Computed values

With MACE-MPA-0+D3(BJ) (machine-learned potential), we obtain for 4H-SnS2 [P63mc] (-2% uniaxial strain along [11-20]) an E_strain of 3.563 meV atom⁻¹ and a tension-positive uniaxial stress of -2.591 GPa.
Calculations on K2SrPbSi2O7 [P3] with MN12-SX yield a computed E_gap of 4.37 eV.
With HSE, we obtain for Ba3ZnSe4 [R-3c] (+1.6% uniaxial strain along [0001]) a strong optical absorption onset E_onset at 10 μm⁻¹ of 3.545 eV, a reflectance (589 nm) of 16.38 %, an index of refraction at 589 nm of 2.360, an imaginary part of the refractive index at 589 nm of 0.000, an index of refraction at 193 nm of 2.363 and an imaginary part of the refractive index at 193 nm of 1.857.
With optB88-vdW, we obtain for Pd7Al3 [C2/m] a D(E) averaged from about 0.2 eV below to about 0.2 eV above E_F of 0.298 states/eV per atom.
With DFT-LDA, we obtain for Ti3FeTe6 [R-3] a mean atomic volume of 22.1 A^3/atom.
With HSE, we obtain for LiCd2GaSe4 [I-42m] a computed E_gap of 2.32 eV.
Calculations on C15 ScAl2 [Fd-3m] with AM05 yield a D(E) averaged from about 0.2 eV below to about 0.2 eV above E_F of 0.631 states/eV per atom.
With GGA-PBEsol, we obtain for CuCo2CrO4 [C2/m] (+2.4% biaxial strain parallel to (001)) a mean atomic volume of 10.2 A^3/atom.
In the lab, RbCrS2O8 (P-3) shows a = 4.785, c = 8.368 Å (298 K, neutron powder diffraction). Calculations on RbCrS2O8 [P-3] with HSE yield a length of lattice vector a of 4.827 Å, a unit cell dimension c of 8.511 Å, a ρ_calc of 3.187 g/cm³, a mean nearest-neighbour distance of 1.631 Å, a shortest S nearest-neighbour distance of 1.439 Å and a maximum first-shell bond length around sulfur of 1.472 Å.
Calculations on ZrHf4Co [P4/mmm] (+2.4% uniaxial strain along [001], other dimensions held) with SCAN+rVV10 yield a D(E) averaged from about 0.2 eV below to about 0.2 eV above E_F of 1.111 states/eV per atom.
With SevenNet-l3i5 (machine-learned potential), we obtain for magnesium orthotitanate [I-42d] a mean atomic volume of 13.0 A^3/atom.
Calculations on LaTlS2 [R-3m] with PBEsol+U yield an electron effective mass of 1.05 m₀.